Q: What does DFT-HSE06 give for double perovskite barium magnesium tungstate?
A: The calculated band gap is 4.42 eV.

Q: What does DFT-r2SCAN give for AlLiSiO$_{4}$ (Imma)?
A: The calculated band gap is 6.49 eV.

Q: What does r2SCAN+U+rVV10 give for NiMn2Cl6 (Pnnm)?
A: The calculated band gap is 2.51 eV.

Q: What does DFT-r2SCAN give for Ir$_{2}$Mn$_{6}$N (P4/mmm)?
A: The calculated band gap is 0.00 eV.

Q: What does r2SCAN+U+rVV10 give for VCrI$_{2}$Br$_{2}$ (C2/c)?
A: The calculated band gap is 0.91 eV.

Task: estimate the r2SCAN+U result for Fe8O11 (C2).
Answer: calculated band gap 1.23 eV

When Co3Si (phase not stated) is measured, the band gap is 0 eV (metallic, no gap).
Q: What does DFT-r2SCAN give for Co3Si (Fm-3m) (no spin)?
A: The calculated band gap is 0.00 eV.

Task: estimate the DFT-HSE06 result for IrBiOS$_{2}$ (Pnma).
Answer: calculated band gap 1.22 eV

Q: What does DFT-HSE06 give for GaRhI6 (F222)?
A: The calculated band gap is 1.71 eV.

Task: estimate the DFT-HSE06 result for α-iron(II) sulphate (Cmcm).
Answer: calculated band gap 4.00 eV

Q: What does DFT-HSE06 give for In$_{2}$TlRbS$_{4}$ (P4/mcc)?
A: The calculated band gap is 2.79 eV.

Task: estimate the DFT-HSE06 result for CsNa2Zn3As3 (P63/mcm).
Answer: calculated band gap 0.94 eV

Q: What does DFT-HSE06 give for Ti$_{2}$MgBaO$_{6}$ (R3)?
A: The calculated band gap is 4.70 eV.

Q: What does r2SCAN+rVV10 give for tetragonal barium dicarbide (I4/mmm)?
A: The calculated band gap is 1.83 eV.

Q: What does DFT-HSE06 give for BaAg2Sc2S5 (P4/mmm)?
A: The calculated band gap is 0.21 eV.

Q: What does DFT-HSE06 give for BaCaAl4O8 (Imm2)?
A: The calculated band gap is 6.33 eV.

Experimentally, HfCuRbS3 (Cmcm) has a band gap of 1.7 eV (powder, diffuse reflectance).
Q: What does DFT-HSE06 give for HfCuRbS$_{3}$ (Cmcm)?
A: The calculated band gap is 1.63 eV.

Q: What does DFT-r2SCAN give for UTa3 (Fm-3m)?
A: The calculated band gap is 0.00 eV.

Task: estimate the DFT-r2SCAN result for ReWSiN$_{3}$ (P-3m1).
Answer: calculated band gap 0.00 eV

Q: What does DFT-r2SCAN give for Fe$_{2}$Zn$_{2}$S$_{5}$ (P1)?
A: The calculated band gap is 0.86 eV.

Q: What does DD-r2SCANH with spin-orbit coupling give for Cs2NbOF5 (I4mm)?
A: The calculated band gap is 9.26 eV.

Q: What does DFT-r2SCAN give for BeNbSi (Pnma)?
A: The calculated band gap is 0.00 eV.

Q: What does DFT-r2SCAN give for CuY$_{2}$NaS$_{4}$ (R3m)?
A: The calculated band gap is 1.74 eV.

Q: What does DFT-HSE06 give for MoCa$_{2}$SrO$_{6}$ (P-1)?
A: The calculated band gap is 3.92 eV.